First-principles data

When MgPbHg2S4 (space group I-42m) is calculated with HSE06, the computed energy gap is 1.49 eV.
When Mg3ZnO4 (space group P3m1) (-1% uniaxial strain along [0001]) is calculated with r2SCAN, the computed energy gap is 2.72 eV.
We ran LDA on Cu2CaCl4 (space group P-42m) and found that its computed energy gap is 1.75 eV.
We ran HSE06 on RbNbS₂ (space group No. 187) and found that its computed energy gap is 1.21 eV.
We ran HSE06 on Ac₄N₂O₂BrCl (space group No. 21) and found that its computed energy gap is 1.76 eV.
When HfTi₂O₆ (space group No. 5) is calculated with HSE06, the computed energy gap is 4.21 eV.
We ran GFN1-xTB (tight binding) on GeSi₂ (space group No. 74) (-3% (001) biaxial strain, out-of-plane dimension fixed) (remark: doubtful: the gap is so narrow that the bands may be crossed or inverted) and found that its computed energy gap is 0.13 eV.
When KF2 (space group R-3m) is calculated with PBEsol, the computed energy gap is 1.72 eV.
When CsLuTe2 (space group R-3m) is calculated with HSE12s, the computed energy gap is 1.98 eV.
We ran HSE06+D3(BJ) on SnSSe (space group P63mc) and found that its computed energy gap is 1.40 eV. In the lab, SnSSe (alloy, P-3m1) shows a band gap of 1.59 eV (nanostructure, diffuse reflectance).
We ran HSE06 on BaHfN₂ (space group No. 122) and found that its computed energy gap is 3.13 eV. Measurements on BaHfN2 (P4/nmm) find a band gap of 2.17 eV (polycrystal, optical absorption edge).
We ran HSEsol on BaInZn₂Ge (space group No. 44) and found that its computed energy gap is 0.00 eV.
We ran r2SCAN+SOC on Cu3Sn (space group I4/mmm) and found that its computed energy gap is 0.00 eV. Measurements on Cu3Sn (Cmcm) find a band gap of 0 eV (metallic, no gap).
We ran DD-PBE0 on YCuOSe (space group P4/nmm) (at 2.5 GPa) and found that its computed energy gap is 2.44 eV. Experiment gives YCuOSe (P4/nmm) at ambient pressure an optical gap of 2.58 eV (polycrystal, bulk sample).
We ran r2SCAN on Ga₅N₃As₂ (space group No. 160) (biaxially strained by +2% in the (10-10) plane) and found that its computed energy gap is 0.00 eV.
We ran PBEsol+SOC on rhombohedral bismuth iron oxide (uniaxially strained by -1.5% along [0001]) and found that its computed energy gap is 0.79 eV.
We ran HSE06 on Ag2Cu2TiTe4 (space group I-42m) (+1.5% biaxial strain in the (001) plane, other dimensions held) and found that its computed energy gap is 1.65 eV.
We ran PBEsol on TiCo₂In (space group No. 225) (constrained to the HfCo₂In lattice) and found that its computed energy gap is 0.00 eV.
We ran HISS on V₃Mo₃Al₂C₄ (space group No. 164) and found that its computed energy gap is 0.00 eV.
When ordered Mg₀.₅Hg₀.₅Se (space group No. 122) is calculated with GLLB-SC, the computed energy gap is 1.87 eV.
When triiron aluminide (space group No. 225) (biaxially strained by +2% in the (001) plane) is calculated with TASK, the computed energy gap is 0.00 eV. Experiment gives unstrained Fe3Al (Fm-3m) a band gap of 0 eV (metallic, no gap).
When Cd₃Zn₄Te₇ (space group No. 160) is calculated with HSE06, the computed energy gap is 1.66 eV.
We ran TM on BaCu₃B₂ (space group No. 191) and found that its computed energy gap is 0.00 eV.
We ran r2SCAN0 on Ga₆N₅P (space group No. 157) (constrained to the Al₆N₅P lattice) and found that its computed energy gap is 4.00 eV.
When SrPbBrCl₃ (space group No. 25) is calculated with LDA (VWN), the computed energy gap is 2.79 eV.
We ran HSE06 on MgPb₃Sn₂Te₆ (space group No. 12) (at p = 8 GPa) and found that its computed energy gap is 0.49 eV.
When RbKSb₂F₈ (space group No. 5) is calculated with r2SCAN+D3(BJ), the computed energy gap is 4.85 eV.
When AuPS2 (space group Cm) is calculated with HSE06+D3(BJ), the computed energy gap is 1.02 eV.
We ran LDA on Sr₂YAgSe₄ (space group No. 10) and found that its computed energy gap is 0.66 eV.
We ran HSE06 on La4Y2SnSiC2 (space group I4/mmm) and found that its computed energy gap is 0.00 eV.
When CoPt₅ (space group No. 123) is calculated with PBEsol+SOC, the computed energy gap is 0.00 eV.
When NiAu₂Zn (space group No. 119) is calculated with HSEsol, the computed energy gap is 0.00 eV.